DFT results

[r²SCAN+rVV10] GaAlB2N4 (space group P3m1): calculated smallest direct gap = 1.048 eV
[DFT-PBEsol] Ba₂TiNbO₆ (space group Fm3̄m), at 8 GPa: density of electronic states g(E) within roughly 0.2 eV on either side of the Fermi level = 0.201 states/eV per atom
[DFT-PBEsol] CaPbTi2O6 (space group P4/mmm): volume per atom = 11.7 Å³ per atom
[DFT-PBE] Si2GeSn (space group P-4m2), +1.6% uniaxial strain along [110], other dimensions held: strain energy = 1.912 meV atom⁻¹, longitudinal stress in uniaxial tension (+) or compression (−) = 1.639 GPa
[GW (G₀W₀@PBE)] ordered Na₀.₅Li₀.₅S (space group P3m1), (0001) biaxial strain, ε∥ = +1.5%, ε⊥ = 0: calculated E_gap = 2.80 eV
[DFT-r2SCAN] SnHfO₄ (space group P4̄2₁m), uniaxial ε_[110] = +3%, ε⊥ = 0: hole conductivity effective mass (directional harmonic mean) = 1.753 m_e, strain energy = 13.70 meV atom⁻¹, longitudinal stress in uniaxial tension (+) or compression (−) = 11.89 GPa
[PBE+D3] rock-salt AgCl (space group Fm3̄m): compression modulus = 50 GPa [lab value: bulk modulus 44 GPa]
[DFT-PBE] NbW₂CN₂ (space group Cm), biaxial ε∥ = +0.75%, (001) plane: density of electronic states g(E) within roughly 0.2 eV on either side of the Fermi level = 0.307 states/eV per atom
[vdW-DF-cx] SrPbPI (space group Pmm2) (remark: doubtful: the gap is so narrow that the bands may be crossed or inverted): calculated smallest direct gap = 1.096 eV
[MS2] BiPb₂NbO₆ (space group Pmm2): formation energy = -1.68 eV/atom
[WC] MgZn₂S₂Se (space group P3m1), (0001) biaxial strain, ε∥ = +3%, ε⊥ = 0: calculated E_gap = 1.31 eV
[PBE+D3(BJ)] Cu: volume per atom = 11.3 Å³ per atom [lab value: volume 11.50 Å³/atom (diffraction)]
[DFT (LDA)] GeSiO4 (space group P21/c): electron effective mass m* = 0.38 m_e
[DFT-PBEsol] ordered CdS₀.₂₅Se₀.₅Te₀.₂₅ (space group P3m1): compression modulus = 50 GPa
[PBEsol+D3] ordered CaMg₀.₅Hg₀.₅NI (space group Cmm2): volume per atom = 25.1 Å³ per atom
[DFT-PBEsol] CdHg₂Te₃ (space group Imm2): volume per atom = 34.5 Å³ per atom